Formula, Space group, Case, Method, Calculated electronic band gap [eV], experiment
GaAl₃P₂As₂, "C2, no. 5", -, MS2, 1.6, -
Ba-Zn-Cd compound BaZnCd₆, "P4/mmm, no. 123", "ε_biax = +2% in the (110) plane, all other strains zero", r²SCAN, 0.0, -
cerium bismuth telluride (CeBiTe), "P4/nmm, no. 129", lattice parameters set to LaBiTe values, r²SCAN, 0.0, -
Ba₂GeTe₄, "P2₁/m, no. 11", -, HSE06, 1.2, -
niobium selenide (Nb₅Se₄), "I4/m, no. 87", "+2.25% shear, axes [001] and [100]", GFN1-xTB (tight binding), 0.0, "unstrained Nb5Se4 (I4/m): band gap 0 eV (a metal, no gap)"
scheelite-type barium molybdate(VI), "I4₁/a, no. 88", [100] axis strained uniaxially by +3%, EV93, 4.3, "unstrained BaMoO4 (scheelite, I41/a): optical gap 4.5 eV (powder, ball-milled 5 h at 500 rpm, crystallite size 24 nm, UV-Vis absorption)"
C13H6Cl2N3O2, P21/c, -3% biaxial strain in the (001) plane, r2SCAN+rVV10, 0.9, -
Hf₃SiO, "Cmcm, no. 63", at 3 GPa, r²SCAN, 0.0, -
C₆H₆O₇, "P2₁2₁2₁, no. 19", at 1 GPa, GW (G₀W₀@r2SCAN), 8.0, -
InAl₄As₄Sb, "I4̄m2, no. 119", at 4 GPa, PBEsol, 0.9, -
Ga₇AlTe₂Se₆, "P3m1, no. 156", [11̄00] axis strained uniaxially by +1%, HSE06+D3(BJ), 1.5, -
tantalum molybdenum oxide (Ta₂MoO₈), "Cmm2, no. 35", under biaxial strain of +0.8% in the (100) plane, PBE0@PBE, 3.6, -